Calculated properties

r2SCAN+rVV10 gives orthorhombic CsCu2VS4 (cesium copper vanadium sulfide) [P2221] a G of 17 GPa and a Young's modulus of 42 GPa.
r²SCAN gives tetragonal Sm2FeRh5B2 (samarium iron rhodium boride) [P4/mbm] a B0 of 179 GPa.
r²SCAN predicts that CTGS (TaGa3Ca3Si2O14) has a calculated E_gap of 4.76 eV.
r²SCAN gives the (111) surface of tetragonal RuIr2Sn7 intermetallic [I4/mmm] a work function φ of 4.23 eV.
r²SCAN predicts that the (1-10) surface of triclinic Si3O6S [P1] (remark: may be polar) has a surface energy per unit area of 1.22 J/m².
HSE06 predicts that tetragonal CuLiP2S6 [P42/m] has a calculated E_gap of 2.45 eV.
HSEsol predicts that triclinic Zn14Cd7Mg13SiSe35 [P1] has a calculated E_gap of 1.24 eV.
r²SCAN gives orthorhombic Y2BeSi (yttrium beryllium silicide) [Amm2] an atomic volume of 21.6 Å3/atom.
r²SCAN predicts that orthorhombic Y2Po3 [Fddd] has a B0 of 30 GPa.
r2SCAN+rVV10 gives ScZrBi2 [P-3m1] a B0 of 76 GPa.
r²SCAN gives monoclinic Zr6GeTa2O18 [P21] an elongation of the equilibrium crystal shape of 1.06 and a fractional area of the dominant set of symmetry-equivalent faces on the Wulff polyhedron of 96 %.
r²SCAN gives Mo5InB5 [Cmmm] an enthalpy of formation of -0.45 eV/atom.
HSE06 gives orthorhombic SrBaSF2 [Amm2] a calculated E_gap of 4.15 eV.
r2SCAN+rVV10 gives tetragonal Rh4CuIn5 intermetallic [P4/m] a total magnetic moment per atom of 0.00 μB per atom.
r²SCAN predicts that orthorhombic Zr3BN [Cmcm] has a G of 93 GPa and a Young's modulus of 236 GPa.
r²SCAN predicts that GaS [Pnnm] has an atomic volume of 22.8 Å3/atom. In experiments on GaS (P63/mmc), the volume is 21.57 Å³/atom (diffraction).
r²SCAN predicts that rhombohedral Hf15Ba16TeO48 [R3m] has an enthalpy of formation of -3.54 eV/atom.
r²SCAN predicts that orthorhombic Li2WO4·H2O [Ama2] has a B0 of 25 GPa.
r²SCAN gives 6H-GaAs [P63mc] a G of 48 GPa and a Young's modulus of 117 GPa. When GaAs (phase not stated) is measured, the shear modulus is 46.6 GPa (isotropic average). When GaAs (zincblende, F-43m) is measured, the Young's modulus is 120.4 GPa (isotropic polycrystal average).
r²SCAN predicts that triclinic ZrSc10Bi12SrO36 [P1] has a G of 57 GPa and a Young's modulus of 141 GPa.
r2SCAN+rVV10 gives orthorhombic Mo4N3 (molybdenum nitride) [Imm2] an atomic volume of 10.8 Å3/atom.
r2SCAN+rVV10 gives tetragonal Rh2Hg5As4 (rhodium mercury arsenide) [P4/mnc] an enthalpy of formation of -0.03 eV/atom.
r²SCAN gives pyrochlore Zr2Nd2O7 an atomic volume of 13.9 Å3/atom. Measurements on it find a volume of 13.86 Å³/atom (diffraction).
r²SCAN gives orthorhombic Sr2Ga intermetallic [Pnma] a ρ of 3.78 g/cm³, a signed distance to the hull of all other phases (positive above) of 36 meV/atom, a cohesive energy (E_coh) of 2.45 eV/atom and a total density of states (TDOS) at EF of 0.50 per eV per atom.